With PET-OMat-S (machine-learned potential), we obtain for U2Mn (space group P6/mmm, hexagonal) a volume of 16.5 Å³ per atom.
Calculations on LiNi3C (space group Pm-3m, cubic) with PBEsol+DMFT yield a largest lasting moment of a d shell in the paramagnet of 0.126 μB, a largest instantaneous moment of a d shell of 1.032 μB and a mass enhancement of the quasiparticles of 1.397.
Calculations on BiSbCrO5 (space group P-1) with PBE+U yield a largest spin moment on one atom of 2.920 μB.
With BLYP, we obtain for caesium iodate (CsIO3) (space group R3m, rhombohedral) (biaxially strained by -1.6% in the (0001) plane) a mean electron mass of 0.60 electron masses.
With vdW-DF-C09, we obtain for ScPd2Ga4 (space group R-3m) (+1% uniaxial strain along [11-20]) a density of states within about 0.2 eV of the Fermi level of 0.358 states/eV per atom.
With SevenNet-0 (machine-learned potential), we obtain for Ni9ZnSb2 (space group P4/mmm, tetragonal) an elastic constant C44 of 64.15 GPa, a Poisson's ratio (Hill average) of 0.370, a longitudinal speed of sound in a polycrystal of 5.224 km/s, a transverse speed of sound in a polycrystal of 2.373 km/s and an elastic Debye temperature of 344.4 K.
Calculations on Ga2Sn4BiAs (space group Aem2) (+2.4% biaxial strain in the (001) plane) with DFT-LDA yield a calculated band gap of 0.00 eV.
With r2SCAN meta-GGA, we obtain for Ba4Mg3Zn (space group P4/mmm) an elastic constant C33 of 25.55 GPa, an elastic constant C44 of 17.60 GPa, a Poisson's ratio (Hill average) of 0.230, a longitudinal speed of sound in a polycrystal of 3.053 km/s, a transverse speed of sound in a polycrystal of 1.809 km/s and an elastic Debye temperature of 174.9 K.
With HSEsol, we obtain for In4SnTe4 (space group Pa-3, cubic) a calculated smallest direct gap of 1.224 eV and a hole mass (harmonic mean over directions) of 0.257 m_e.
Calculations on InGaAl5P7 (space group R3m) (+2% biaxial strain in the (0001) plane, other dimensions held) with GGA-PBEsol yield a hole mass (harmonic mean over directions) of 0.375 m_e, an energy relative to the unstrained cell of 10.25 meV/atom and a mean in-plane stress, positive in tension of 3.735 GPa.
Calculations on magnesium telluride (MgTe) (space group P-3m1, trigonal) with rev-vdW-DF2 yield a calculated band gap of 1.84 eV. Measurements on MgTe (F-43m) find a band gap of 3.67 eV (2 K).
With MGGAC, we obtain for Chevrel-phase NpMo6Se8 (space group R-3) a net moment of 0.21 μB per atom.
Calculations on C12H10P2Te2 (space group P1, triclinic) (under an applied pressure of 2 GPa) with DFT-LDA yield a hole mass (harmonic mean over directions) of 0.991 m_e.
Calculations on PuPd2Si2 (space group I4/mmm, tetragonal) ((110)-plane biaxial strain: +2.4%, cell clamped out of plane) with LDA+SOC yield a net moment of 0.00 μB per atom.
With PET-OMat-S (machine-learned potential), we obtain for C15 uranium dialuminide ([001] axis strained uniaxially by +1.6%) a lowest optical phonon at the zone centre (negative if imaginary) of 49.01 cm⁻¹.
With HSE06+D3, we obtain for SbSe2 (space group C2/m) (+2% biaxial strain in the (001) plane) a lattice constant a of 11.55 Å, a lattice constant b of 4.103 Å, a lattice constant c of 7.989 Å, a density of 5.283 g/cm³, a mean distance to the nearest neighbour of 2.496 Å and a shortest distance from Sb to its first shell of neighbours of 2.564 Å.
With GGA-PBEsol, we obtain for SrMnIn3 (space group Pm-3m, cubic) a volume of 25.7 Å³ per atom.
Calculations on In2Al4P5Sb (space group P3m1, trigonal) with r2SCAN meta-GGA yield a lattice constant a of 4.050 Å, a lattice constant c of 19.89 Å, a density of 3.610 g/cm³ and a mean distance to the nearest neighbour of 2.421 Å.
Calculations on IrRh2Pt12 (space group I4/m) (at 20 GPa) with GGA-PBEsol yield a reflectance at 589 nm of 78.99 %, an extinction coefficient at 589 nm of 5.493, a refractive index at 193 nm of 1.042 and an extinction coefficient at 193 nm of 1.505.
Calculations on C10H7F2N3O (space group P-1, triclinic) (under an applied pressure of 1.5 GPa) with r²SCAN+rVV10 (remark: doubtful) yield a hole mass (harmonic mean over directions) of 1.892 m_e.
With GGA-PBEsol, we obtain for CsSnS3 (space group P-1) a lattice constant a of 6.748 Å, a lattice constant b of 7.430 Å, a lattice constant c of 7.623 Å, a density of 3.711 g/cm³ and a mean distance to the nearest neighbour of 2.567 Å. As measured, it has a density of 3.78 g/cm³ (triclinic, single crystal, X-ray density).
With r2SCAN meta-GGA, we obtain for PtNi7 (space group P-6m2, hexagonal) ((0001)-plane biaxial strain: +2.4%, cell clamped out of plane) a mean distance to the nearest neighbour of 2.526 Å, a shortest distance from Pt to its first shell of neighbours of 2.569 Å and a longest distance from Pt to its first shell of neighbours of 2.569 Å.
With HSE06+D3(BJ), we obtain for In2Ga2S3Se (space group R3m, rhombohedral) a calculated band gap of 1.76 eV.
With HSE06+D3, we obtain for C7H7ClO4 (space group P-1, triclinic) ((010)-plane biaxial strain: +4.5%, cell clamped out of plane) a calculated band gap of 3.96 eV.
Calculations on BaNbF6 (space group Fm-3m, cubic) (same cell size and shape as SrNbF6) with GGA-PBEsol (remark: doubtful: the average over energy may be far from the value at the Fermi level itself, and can even change the other way) yield a density of states within about 0.2 eV of the Fermi level of 1.595 states/eV per atom.
Calculations on Sc4SnSe3 (space group Cmmm, orthorhombic) (biaxially strained by -1.5% in the (010) plane) with GGA-PBEsol yield a density of states within about 0.2 eV of the Fermi level of 0.458 states/eV per atom, an energy relative to the unstrained cell of 6.595 meV/atom and a mean in-plane stress, positive in tension of -3.518 GPa.
With SevenNet-l3i5 (machine-learned potential), we obtain for InGa6P3As4 (space group R3m, rhombohedral) a volume of 23.3 Å³ per atom.
Calculations on ZnAl2GeO6 (space group P-3m1, trigonal) with SevenNet-l3i5+D3(BJ) (machine-learned potential) yield an energy of formation of -2.18 eV per atom.
With GGA-PBEsol, we obtain for MnCo2Pb (space group Fm-3m, cubic) ([001] axis strained uniaxially by -1.5%) (remark: doubtful) a spin polarisation near the Fermi level of 48.81 %.
With r²SCAN0, we obtain for Mg2Al3GaO8 (space group R-3m) a calculated band gap of 7.78 eV.
Calculations on Nb2TiGeC4 (space group P3m1) (on the lattice of Nb2TiSiC4) with GGA-PBEsol yield a calculated band gap of 0.00 eV.
With GGA-PBEsol, we obtain for CsKPb2As2 (space group P3m1, trigonal) a mean electron mass of 0.78 electron masses.